[GGA-PBEsol] Y2Sc2InN5 (I4mm), (110)-oriented surface, film thickness 9.4 Å: computed E_gap = 0.9 eV
[r2SCAN+D4] BiSb3Se2Te4 (Cm), (010)-oriented surface, film thickness 4.2 Å: computed E_gap = 1.5 eV
[DFT-LDA] CeTe (Pm-3m): computed E_gap = 0.0 eV
[GGA-PBE] ScCo2Si2 (I4/mmm), (100)-oriented surface, film thickness 3.7 Å: computed E_gap = 0.0 eV
[r²SCAN] RuPt (P-6m2), (11-20)-oriented surface, film thickness 6.9 Å: computed E_gap = 0.0 eV
[optB88-vdW] InVC2 (P63mc), (10-10)-oriented surface, film thickness 14.8 Å: computed E_gap = 0.0 eV
[GGA-PBEsol] orthorhombic perovskite calcium manganate, (100)-oriented surface, film thickness 10.6 Å (remark: not the ground state): computed E_gap = 0.3 eV; vs expt.: bulk CaMnO3 (Pnma): band gap 1.55 eV (onset of optical conductivity)
[HSE06@PBE] LiGaAsI (R3m), (11-20)-oriented surface, film thickness 12.4 Å: computed E_gap = 1.7 eV
[HSE06@PBE] SnGe2SeTe2 (Cm): computed E_gap = 0.5 eV
[MS2] HfVGe, (001) film, approximately 7 Å thick, indexed in the ordered unit cell, with Ga on the outermost Ge sites: computed E_gap = 0.0 eV
[HSE] In2S3 (R-3), (11-20) surface, 12.9 Å film: computed E_gap = 2.1 eV; vs expt.: bulk In2S3 (β, I41/amd): band gap 2.0 eV (direct)
[GGA-PBEsol] Ni2GeSi (Pmn21), (100) surface, 6.8 Å film: computed E_gap = 0.0 eV